Calculated properties

Formula & Symmetry & System & Theory & Remark & Valence band maximum below the vacuum level [eV] & experimental value \\
\hline
SnGeSi & C2/m & (100) surface, 6.2 Å film, hydrogen-capped & PBEsol & - & 4.68 & - \\
NaCl-type LiH (110) surface & - & 11.4 Å thick & r2SCAN & - & 4.60 & - \\
GeSiO4 & Cmmm & (010) surface, 6.1 Å film & PBEsol & - & 7.98 & - \\
trigonal MoSeTe & P$\bar{3}$m1, No. 164 & two-dimensional (2D) nanosheet, 3-layer slab & HSE06@PBE & doubtful & 4.37 & - \\
double perovskite Sr$_{2}$MgWO$_{6}$ (100) surface & I4/m, No. 87 & 5.6 Å thick & r2SCAN & - & 5.00 & - \\
SiO$_{2}$ & - & (10$\bar{1}$0)-oriented film, thickness ~7 Å, Se replacing the outermost O atoms & revPBE & - & 5.88 & - \\
rhombohedral BiSbS$_{3}$ & R3m, No. 160 & two-dimensional (2D) nanosheet, 2-layer slab & HSE06@PBE & doubtful & 6.19 & - \\
trigonal ordered In$_{0.5}$Ga$_{0.5}$Se & P3m1, No. 156 & two-dimensional (2D) nanosheet, 4-layer slab & r²SCAN+D3(BJ) & doubtful & 5.90 & - \\
CdSnS2 & R3m & sheet, 2 layers & PBE+D3(BJ) & doubtful & 4.86 & - \\
monoclinic W$_{2}$MoS$_{6}$ & Cm, No. 8 & two-dimensional (2D) nanosheet, 3-layer slab & vdW-DF-cx & doubtful & 5.36 & - \\
monoclinic YIn$_{2}$GaN$_{4}$ (010) surface & Cm, No. 8 & 3.6 Å thick & r²SCAN+D3(BJ) & - & 4.29 & - \\
rhombohedral Al$_{4}$C$_{3}$ (10$\bar{1}$1) surface & R$\bar{3}$m, No. 166 & 11.5 Å thick & PBEsol & - & 4.23 & - \\
orthorhombic CuTeBr & Fddd, No. 70 & two-dimensional (2D) nanosheet, 1L nanosheet & rSCAN & - & 5.24 & - \\
rhombohedral ordered Mg$_{0.5}$Cd$_{0.5}$Se (11$\bar{2}$0) surface & R3m, No. 160 & 6.5 Å thick & PBE & - & 5.85 & - \\
hexagonal WS$_{2}$ & P6$_{3}$/mmc, No. 194 & two-dimensional (2D) nanosheet, 1L nanosheet & LDA & - & 5.95 & WS2 (R3m): ionisation energy = 5.74 eV (film, 1 layer) \\
MoS2 & - & sheet & PBEsol & - & 5.94 & - \\